Calculated properties

1. GaAl3As3Sb in P3m1, +1.2% biaxial strain in the (0001) plane: GFN1-xTB (tight binding) V/N 23.6 Å³ per atom
2. Ge₄PbSn in Imm2: DFT (PBEsol) V/N 27.4 Å³ per atom
3. AlBaGaS₄ in P4/nbm: DFT (r2SCAN) V/N 26.0 Å³ per atom
4. CrCuO₆Sc₂ in C2/m: SOGGA (remark: doubtful) V/N 10.6 Å³ per atom
5. Al₄NbTi in Amm2: DFT (PBEsol) V/N 15.7 Å³ per atom
6. InPd₃ in Pm-3m, +1.5% (111) biaxial strain: r2SCAN+SOC V/N 16.2 Å³ per atom
7. HfS₃ in P2₁/m: rVV10 V/N 21.0 Å³ per atom
8. ordered W₀.₅Mo₀.₅Si₁.₇₅Ge₀.₂₅ in I4mm, under 1.5 GPa: HISS+SOC V/N 13.2 Å³ per atom
9. hexagonal close-packed Ti, +1.5% (10-10) biaxial strain: GFN1-xTB (tight binding) V/N 18.6 Å³ per atom [observed: unstrained Ti (P63/mmc): volume = 17.64 Å³/atom (diffraction)]
10. Cu₂P₂Zr in P-3m1: DFT (PBEsol) V/N 15.0 Å³ per atom
11. Ba₄BrFN₂ in R-3m: PBEsol0 V/N 25.0 Å³ per atom
12. BaMg6Al2 in P4/mmm: PET-MAD-S 1.6 (machine-learned potential) V/N 25.2 Å³ per atom
13. B₇N₄P₃ in I-4m2, under 3 GPa: GFN1-xTB (tight binding) V/N 8.2 Å³ per atom
14. Cs2Hg3Sn2S8 in P-1: hybrid DFT (HSE06) V/N 32.1 Å³ per atom
15. MgO₆SnY₂ in R-3: DFT (PBEsol) V/N 12.5 Å³ per atom
16. Ca2Au3Si in R-3m: PET-MAD-S 1.6 (machine-learned potential) V/N 20.1 Å³ per atom